compound, symmetry, functional, remark, result, experiment
sodium bismuth oxide NaBiO₃, Pnma, HSE06, -, calculated smallest valence-to-conduction band separation at the same k-point 1.48 eV, -
beryllium carbide Be₂C, Fm3̄m, diffusion Monte Carlo on cohesion (with LDA's fixed nodes), -, DMC cohesive energy 5.04 eV per atom, "cohesive energy = 5.12 eV per atom (cubic, atomization energy from thermochemical data at 298 K)"
cubic Al₃Ti, -, PBE, -, calculated density 3.39 g/cm^3; formation energy with respect to competing phases 34 meV/atom; cohesion energy 4.26 eV per atom; density of states at the Fermi level 0.60 per eV per atom, Al3Ti (I4/mmm): density = 3.3 g/cm³
La2TmMg, Fm-3m, PBE, 4f moments left out, magnetization M 0.0 μB per atom, -
LaBaSbO, P4/nmm, r2SCAN+rVV10, -, E_f -2.3 eV per atom, -
PICl₆, P1, r2SCAN+D4, -, E_f -0.6 eV per atom, -
cesium strontium fluoride Cs₂SrF₄, I4/mmm, r2SCAN0, -, E_f -3.5 eV per atom, -
copper zinc aluminum telluride Cu₂ZnAl₂Te₅, C2, HSE06, -, calculated bandgap energy 2.1 eV, -
CrHfF6, P-1, r2SCAN+U, -, calculated density 4.56 g/cm^3; formation energy with respect to competing phases 32 meV/atom, -
intermetallic RbPt₂HgTl, I4̄m2, r²SCAN, -, E_f -0.1 eV per atom, -
rubidium manganese telluride Rb₂Mn₃Te₄, Ibam, PBE, -, magnetization M 0.0 μB per atom, -
Rh₂UB₂C, I4/mmm, r²SCAN, the magnetic order is undecided, magnetization M 0.0 μB per atom, -
nickel cobalt oxide NiCoO₃, R3, HSE06, -, calculated smallest valence-to-conduction band separation at the same k-point 1.29 eV, -
molybdenum chloride MoCl₃, Fddd, r2SCAN+U+rVV10, -, volume per atom 24 Å^3/atom, MoCl3 (C2/c): volume = 22.32 Å³/atom (diffraction)
MgSr₂IF₅, C2/m, r²SCAN, -, calculated density 4.33 g/cm^3; cohesion energy 4.85 eV per atom, -
CdI2-type MgI2, P-3m1, HSE06+D3, -, calculated smallest valence-to-conduction band separation at the same k-point 4.88 eV; calculated density 4.77 g/cm^3; formation energy with respect to competing phases -705 meV/atom, density = 4.43 g/cm³ (298 K)
CsSnAs, C2/m, r2SCAN+rVV10, -, magnetization M 0.0 μB per atom, -
ReNbO₄Cl₄, C2, r2SCAN+rVV10, -, calculated density 3.84 g/cm^3; formation energy with respect to competing phases 25 meV/atom; cohesion energy 4.84 eV per atom, -
intermetallic Pt₂Ga, Pnma, PBE, -, calculated density 16.64 g/cm^3; formation energy with respect to competing phases -7 meV/atom; cohesion energy 5.10 eV per atom; density of states at the Fermi level 0.40 per eV per atom, -
MnSbF8, P21, r²SCAN, the magnetic order is undecided, maximum magnetic moment on an individual atom 3.11 μ_B; magnetisation μ0M 0.30 T; magnetic energy difference ΔE = E_other − EFM (lowest-energy other order) 0.0 meV per magnetic atom, -
FeBiSrBaO₆, F4̄3m, r2SCAN+U, -, E_f -2.2 eV per atom, -
calcium yttrium zirconium oxide CaY₂ZrO₆, P2₁, r²SCAN, -, calculated density 5.00 g/cm^3; formation energy with respect to competing phases 42 meV/atom; cohesion energy 7.00 eV per atom, -
BiTeI, P3m1, r2SCAN+D3, -, E_f -0.4 eV per atom, "formation enthalpy = -82.58 kJ/mol (298 K, EMF data of Aliev and Babanly 2008)"
calcium lanthanum selenide CaLa₂Se₄, I4̄2d, r2SCAN+rVV10, -, shear modulus μ 33 GPa; modulus of elasticity 85 GPa, -
lithium manganese antimonide LiMnSb, P4₂22, a study of an altermagnet's splitting in HSE06 (with r2SCAN's k-mesh correction), from a coarse k-mesh, HSE06-calculated average altermagnetic (AM) splitting of opposite-spin bands 0.035 eV, -
LuMg2TaN4, C2/c, r²SCAN, -, volume per atom 11 Å^3/atom, -
Li₆BN₃, R3̄c, PBE, -, volume per atom 8 Å^3/atom, -
strontium manganese oxide SrMn₂O₄, I4₁/a, r2SCAN+U+rVV10, -, E_f -2.4 eV per atom, -
NaTlO2, R-3m, AFQMC on cohesion (against r2SCAN), -, AFQMC correction to the cohesive energy 0.05 eV per atom, -
cesium niobium chloride CsNb₂Cl₅, I4mm, r2SCAN+rVV10, -, maximum magnetic moment on an individual atom 1.22 μ_B; magnetisation μ0M 0.00 T; unsigned degree of spin polarisation at EF 0.0 %; magnetic energy difference ΔE = E_other − EFM (lowest-energy other order) -42 meV per magnetic atom, -
Na₂C₃O₆, C2/m, HSE06, -, E_f -1.5 eV per atom, -
monoclinic double perovskite NbNdBa₂O₆, C2/m, PBE, 4f moments left out, magnetization M 0.0 μB per atom, -